HSE12s+SOC predicts that a (010) slab of Mo4NbW [Cmm2, orthorhombic] (6.7 Å film) (remark: doubtful: it includes the strain energy of another functional's geometry) has an E_surf of 3.4 J m-2. HSE06 predicts that a (100) slab of FGaMoO4 [P4/nmm, tetragonal] (10.2 Å film) has a calculated bandgap energy of 4.6 eV. revPBE0 predicts that a Cl-for-F substitution (5-fold site) in CuF5Rb2 [P4/mmm, tetragonal] (1 in 20) has a calculated largest energy gap near the Fermi level of 3.367 eV, a calculated ε(lowest unoccupied) − ε(highest occupied) of 3.093 eV, a net spin magnetisation per cell of 4 μB and a maximum site-projected spin moment of 1.201 μB. HSE06 gives an I-for-Te substitution in Bi2GeTeY4 [P2/m, monoclinic] (1 in 4) a substitution energy of 1.0 eV. r2SCAN gives Al2Ni4ScTi [Amm2, orthorhombic] a calculated bandgap energy of 0.0 eV. revPBE0 predicts that a Te-for-Sc substitution in delafossite CuO2Sc [R-3m, rhombohedral] (1 in 7) (remark: doubtful) has a calculated largest energy gap near the Fermi level of 2.048 eV. In the lab, undoped CuO2Sc (3-layer polytype, R-3m) shows an optical gap of 3.88 eV (powder, UV-vis absorption spectra). DD-RSH-CAM gives a neutral O-site vacancy (site 4 of 4) in Ba2In2O5 (barium indate) [Pmm2, orthorhombic] (36-atom cell) a calculated largest energy gap near the Fermi level of 3.148 eV and a calculated ε(lowest unoccupied) − ε(highest occupied) of 3.148 eV. When Ba2In2O5 (Ima2) is measured, the optical gap is 2.94 eV (at an unstated temperature, by diffuse reflectance spectroscopy, on a polycrystal). MACE-MPA-0 (machine-learned potential) predicts that Cd4S3Te [R3m] has a volume of 29 Å3/atom. r²SCAN+rVV10 predicts that Mn substituting for Fe (site 2 of 2) in Fe2TlSnO6 [R3] (1 in 8) (remark: doubtful: the cells may differ in a second way, such as a distortion that only some of them made, so their differences needn't come from the stated change) has an average DOS within approximately ±0.4 eV of the Fermi level of 0.323 states/eV per atom, a spin polarization around the Fermi energy of -9.60 % and a net spin magnetisation per cell of 0.565 μB. r2SCAN predicts that BaCdOS [P63mc] (remark: doubtful) has a direction-averaged hole mass mh (harmonic mean) of 1.132 m_0. r2SCAN gives a Cd-for-Au substitution in AuC2SiTa4 [P-6m2, hexagonal] (1 in 4) an average DOS within approximately ±0.4 eV of the Fermi level of 0.396 states/eV per atom. BEEF-vdW gives Si substituting for P in BaNi2P2O8 [R-3] (1 in 8) (remark: not the ground state) a net spin magnetisation per cell of 15 μB and a maximum site-projected spin moment of 1.589 μB. PBEsol gives a neutral Pd antisite on the Fe site (next to 4 Fe, 6 Pd and 2 Pt) in Fe3Pd2Pt [Cmmm, orthorhombic] (36-atom cell) an average DOS within approximately ±0.4 eV of the Fermi level of 0.786 states/eV per atom, a spin polarization around the Fermi energy of -46.12 %, a net spin magnetisation per cell of 56.38 μB and a maximum site-projected spin moment of 3.016 μB. PBEsol predicts that PdZn3 [I4/mmm, tetragonal] has an average DOS within approximately ±0.4 eV of the Fermi level of 0.234 states/eV per atom. WC gives Ca2O4Pd [Fd-3m, cubic] an average DOS within approximately ±0.4 eV of the Fermi level of 1.025 states/eV per atom. HSE06+D3 predicts that ScSe2 [P-1] has a calculated bandgap energy of 1.8 eV. PBEsol predicts that a neutral Mo vacancy in SrMoF6 [Fm-3m] (32-atom cell) has a spin polarization around the Fermi energy of 96.39 %, a net spin magnetisation per cell of 2 μB and a maximum site-projected spin moment of 0.735 μB. r²SCAN+rVV10+SOC predicts that the (100) surface of CaY3Zr2N6 [C2/m] (21.3 Å film) has an E_vac − EF of 2.5 eV. HSE06 gives a (11-20) slab of ordered ScTe0.5S0.5 [P63/mmc, hexagonal] (9.5 Å film) (remark: doubtful: it includes the strain energy of another functional's geometry) an E_surf of 0.9 J m-2. HSE06 predicts that C2TaZr [P4/nmm, tetragonal] (remark: doubtful: it includes the strain energy of another functional's geometry) has a ΔHf of -0.9 eV atom⁻¹. r2SCAN predicts that a neutral Ge vacancy (site 2 of 3) in Sn4Ge3Si5 [Pm] (24-atom cell) has an avg. 1NN radial relaxation around the defect (+ outward, − inward) of -0.523 Å and a max. displacement of host atoms of 2.210 Å. M11 predicts that Pb substituting for Hf in HfSiO4 [I41/amd] (1 in 6) has a calculated largest energy gap near the Fermi level of 8.775 eV and a calculated ε(lowest unoccupied) − ε(highest occupied) of 8.775 eV. In experiments on undoped HfSiO4 (amorphous), the band gap is 6.0 eV. PBEsol gives a P-for-C substitution in RbCN4HO [P-1, triclinic] (1 in 6) a net spin magnetisation per cell of 1 μB and a maximum site-projected spin moment of 0.133 μB. PBEsol+DMFT gives the (11-20) surface of FeCoPtNi [R3m] (5.2 Å film) a maximum PM-phase persistent d-shell moment of 2.777 μB and a max. d-shell μ_inst of 2.937 μB.